Simulation summary

Compound, Space group, Case, Functional, Remark, Result, measured
Nb4ZnAlC2, P-6m2, -, r2SCAN, -, volume per atom 14.6 Å^3/atom, -
delafossite CuInO2, R-3m, -, evGW@r²SCAN, -, theoretical electronic band gap 2.11 eV, -
As1 Cd1 Ge1 P1, "I2_12_12_1, no. 24", -, PET-OMAD-S (machine-learned potential), -, "orientation-averaged phonon thermal conductivity at 300 K 7.278 W/(m·K); isotopically pure lattice thermal conductivity κ_pure at 300 K, averaged over x, y and z 7.433 W/(m·K)", -
Ge1 Si1 Sn1, "P-3m1, no. 164", under +3.6% shear between [11-20] and [1-100], r2SCAN, -, average nearest-neighbour interatomic distance 2.460 Å; shortest Ge–X distance (X in the first shell) 2.400 Å; maximum first-shell Ge–neighbour separation r_max 2.603 Å, -
Be3 Hg2 Se6 Zn1, "P3m1, no. 156", -, SevenNet-l3i5+D3(BJ) (machine-learned potential), -, formation energy from the elements -0.45 eV atom⁻¹, -
O8 Sn1 Zr3, "P-43m, no. 215", -, HSE06, -, theoretical electronic band gap 5.79 eV, -
Pt1 Ta1, "P4/nmm, no. 129", "(100) biaxial strain, ε = +3%", r2SCAN, -, DOS near EF (about ±0.2 eV) 0.439 states/eV per atom; mean magnitude of the group velocity on the Fermi surface 5.986 10⁵ m/s; strain energy per atom 20.77 meV per atom; mean in-plane stress σ∥ (positive = tensile) 6.045 GPa, -
rock-salt vanadium monocarbide, -, -, r2SCAN, -, volume per atom 8.9 Å^3/atom, volume = 9.14 Å³/atom (diffraction)
tetragonal platinum monosulfide, -, -0.5% strain applied along the [100] axis, PBEsol, -, theoretical electronic band gap 0.50 eV, "unstrained PtS (P42/mmc): optical gap = 0.8 eV (300 K, direct)"
NiWO4, P-1, -, PBEsol+DMFT, not the ground state, largest local d moment surviving at long times in the paramagnet 1.837 Bohr magnetons; largest instantaneous d-electron local moment 1.886 Bohr magnetons, -
Ga1 P4 Sb3, "P3m1, no. 156", cell parameters taken from In3GaP4, r2SCAN, -, theoretical electronic band gap 0.00 eV, -
Pd1 Rh1, "P3m1, no. 156", -, r²SCAN+SOC, -, volume per atom 14.3 Å^3/atom, -
Cd1 Se3 Zn2, "Imm2, no. 44", under 1 GPa, r2SCAN, without LO-TO splitting, highest Γ-point phonon frequency 223 cm^-1, -
TiMo3Se2Te6, P3m1, "+2% uniaxial strain along [1-100], other dimensions held", rVV10, -, lowest optical phonon frequency at Γ (imaginary shown as negative) 12.40 cm^-1, -
ordered Sr0.5Ca0.5S2, "P2/c, no. 13", -, PBEsol, -, bulk elastic modulus 47 GPa, -
La3 O2 Pb1, "Fmmm, no. 69", -, MS-B86bl, -, DOS near EF (about ±0.4 eV) 0.421 states/eV per atom, -
Lu1 Sc1 Si1, "I4/mmm, no. 139", -, PBEsol, -, DOS near EF (about ±0.2 eV) 1.199 states/eV per atom; GH 52.39 GPa; Hill Young's modulus EH 129.3 GPa; elastic modulus C11 124.0 GPa; elastic modulus C12 55.55 GPa; elastic modulus C13 43.56 GPa, -
zirconium(IV) telluride (ZrTe2), "R-3m, no. 166", "(0001) biaxial strain, ε = -0.5%", HSE06+D3(BJ), without LO-TO splitting, highest Γ-point phonon frequency 236 cm^-1, -
Ag2 Ba1 Se2, "P-3m1, no. 164", -, rSCAN, doubtful: it includes the strain energy of another functional's geometry, formation energy from the elements -1.01 eV atom⁻¹, -
B20 NiSi, P213, -1% biaxial strain in the (001) plane, SCAN+rVV10, -, volume per atom 10.9 Å^3/atom, unstrained NiSi (Pnma): volume = 12.10 Å³/atom (diffraction)
H1 Hg1 I1, "P1, no. 1", -, SG4, doubtful: it includes the strain energy of another functional's geometry, formation energy from the elements -0.18 eV atom⁻¹, -
ε-indium(II) selenide, -, under 4 GPa, LDA, -, theoretical smallest direct gap 0.320 eV, "InSe (P-6m2) at ambient pressure: band gap = 1.31 eV (4 K, near-band-edge photoluminescence peak)"
InAl2GaBAs5, Cm, +1% biaxial strain in the (001) plane, PBEsol, without LO-TO splitting, highest Γ-point phonon frequency 584 cm^-1, -
In2Au4SbBi, Fmmm, -, PBEsol, -, lowest optical phonon frequency at Γ (imaginary shown as negative) 20.22 cm^-1, -